At the LAK level, ZnNi2Ga intermetallic (space group P4/mmm) shows a density of states within about 0.2 eV of the Fermi level of 0.497 states/eV per atom and a mean Fermi velocity of 5.016 10⁵ m/s. At the PBEsol level, Pb6SSe5 (space group C2/m) (+0.5% biaxial strain in the (100) plane) shows a lowest optical phonon at the zone centre (negative if imaginary) of 35.74 cm⁻¹. At the PBEsol level, NbPdAl intermetallic (space group I4mm) shows an elastic Debye temperature of 431.4 K. At the rev-vdW-DF2 level, Sc4As3Se (space group Cmmm) shows a volume of 20.3 Å³ per atom. According to HSE06, ordered In0.75Ga0.25P (space group P-4m2) has a calculated smallest direct gap of 1.559 eV. Measurements on In0.75Ga0.25P (P63mc) find a band gap of 1.6 eV (nanostructure, 10 K, photoluminescence assigned to band-to-band emission). At the LDA level, CaRh3SiGe (space group P-6m2) shows a volume of 16.1 Å³ per atom. According to PBEsol+SOC, CsKS (cesium potassium sulfide) (space group F-43m) has a mean electron mass of 0.35 electron masses. At the PET-OMat-S (machine-learned potential) level, FeCo3Pt2 intermetallic (space group P2/m) (remark: without LO-TO splitting) shows a top optical phonon of 263 cm⁻¹. At the r²SCAN level, Zr4V3CrGe4 (space group C2/m) (at 5 GPa) shows a calculated band gap of 0.00 eV. At the MACE-MPA-0 (machine-learned potential) level, NiIn (space group P63/mmc) shows a volume of 18.1 Å³ per atom. At the LDA level, Cu2InMnSe4 (copper indium manganese selenide) (space group I-42m) (remark: doubtful: it includes the strain energy of another functional's geometry) shows an energy of formation of -0.23 eV per atom. At the r²SCAN level, AuAlSeTe (space group I212121) shows a volume of 27.3 Å³ per atom. At the r²SCAN level, NaYLuF7 (sodium yttrium lutetium fluoride) (space group Amm2) (remark: doubtful) shows a hole mass (harmonic mean over directions) of 3.662 m_e. According to r²SCAN, La4CuAu2Ge (space group Pmm2) has a bulk modulus of 61 GPa. At the HSE06 level, Sr2Ag6AlGa3 (space group P-6m2) shows a highest zone-centre vibration of the computed cell of 256.3 cm⁻¹ and an energy of mixing from SrAg3Ga2 and SrAg3Al2 in the P6/mmm structure of 1.899 meV/atom. At the HSE06 level, NbMoRuNi intermetallic (space group P-1) shows a density of states within about 0.4 eV of the Fermi level of 0.592 states/eV per atom. At the optB88-vdW level, HfSnPtS6 (hafnium tin platinum sulfide) (space group P3m1) shows a hole mass (harmonic mean over directions) of 1.367 m_e. At the r²SCAN level, HgSbAs (space group P3m1) shows a density of states within about 0.2 eV of the Fermi level of 0.258 states/eV per atom and a mean Fermi velocity of 8.004 10⁵ m/s. At the MS0 level, CsRb2At3 (space group P-3m1) (+0.5% biaxial strain in the (0001) plane) shows a calculated smallest direct gap of 3.610 eV. At the vdW-DF3-opt1 level, Ga2AlBSb4 (space group P3m1) shows a density of states within about 0.2 eV of the Fermi level of 0.052 states/eV per atom. According to r²SCAN, LuTaSe4 (space group P2/c) has a volume of 24.5 Å³ per atom. At the BEEF-vdW level, FeB-type TiSi (space group Pnma) (+1% biaxial strain in the (001) plane) shows a density of states within about 0.2 eV of the Fermi level of 0.316 states/eV per atom, an energy relative to the unstrained cell of 2.609 meV/atom and a mean in-plane stress, positive in tension of 3.069 GPa. At the r²SCAN level, GeSi3 (space group P-6m2) (-3% biaxial strain in the (0001) plane, other dimensions held) shows a mean distance to the nearest neighbour of 2.320 Å, a shortest distance from Si to its first shell of neighbours of 2.310 Å and a longest distance from Si to its first shell of neighbours of 2.383 Å. At the HSE06 level, NbNi6Cd intermetallic (space group P4/mmm) shows a volume of 12.2 Å³ per atom. According to r²SCAN, SrAgSn3 intermetallic (space group I4mm) has a resistivity times mean free path, ρλ (along c) of 89.36 10⁻¹⁶ Ω m². According to HISS, AgMn2GaTe4 (silver manganese gallium telluride) (space group I-42m) (on the lattice of AgMn2InTe4) has a calculated band gap of 2.41 eV. At the optPBE-vdW level, MgZnY4O8 (magnesium zinc yttrium oxide) (space group F-43m) shows a transverse speed of sound in a polycrystal of 3.652 km/s and an elastic Debye temperature of 495.2 K. At the r²SCAN level, TiB3N4 (space group Pm) shows an energy of formation of -1.07 eV per atom. According to SevenNet-0 (machine-learned potential), NaCuHgSiSSe3 (space group P1) has an energy of formation of -0.49 eV per atom. At the PBEsol level, Cd4ZnGa (space group P4/mmm) shows a lowest optical phonon at the zone centre (negative if imaginary) of 19.29 cm⁻¹. At the PET-OMAD-S (machine-learned potential) level, SrPd2SiP (space group I4mm) shows an elastic constant C44 of 63.62 GPa, a Poisson's ratio (Hill average) of 0.295, a longitudinal speed of sound in a polycrystal of 5.117 km/s, a transverse speed of sound in a polycrystal of 2.757 km/s and an elastic Debye temperature of 352.9 K. According to PBEsol+DMFT, δ-Al3Ni2 (space group P-3m1) has a largest lasting moment of a d shell in the paramagnet of 0.026 μB, a largest instantaneous moment of a d shell of 0.939 μB and a mass enhancement of the quasiparticles of 1.101.